Q: What does PBE give for hexagonal NbB2 (at 5 GPa)?
A: The calculated Eg is 0.00 eV.
Experimentally, NbB2 (P6/mmm) at ambient pressure has a band gap of 0 eV (a metal, no gap).

Q: What does PBE give for LaLuS2Cl2 in R3m (at 6 GPa)?
A: The cell parameter a is 4.618 Å, the c-axis lattice parameter is 22.33 Å, the ρ is 5.422 g cm⁻³, the average nearest-neighbor distance ⟨dNN⟩ is 2.722 Å and the average distance from the Lu site to its 8 nearest neighbors is 2.773 Å.

Task: estimate the PBEsol result for TiNbMoSi6 in P2 ((001) biaxial strain, ε = +1.2%).
Answer: cell parameter a 4.748 Å, b 6.571 Å, c-axis lattice parameter 4.695 Å, ρ 5.317 g cm⁻³, average nearest-neighbor distance ⟨dNN⟩ 2.555 Å and shortest bond length from Nb to its first coordination sphere 2.610 Å

Q: What does PBEsol give for WCr3O8 in Cmmm ((001) biaxial strain, ε = -1.6%) (remark: doubtful)?
A: The E(ε) − E(0) is 6.912 meV per atom.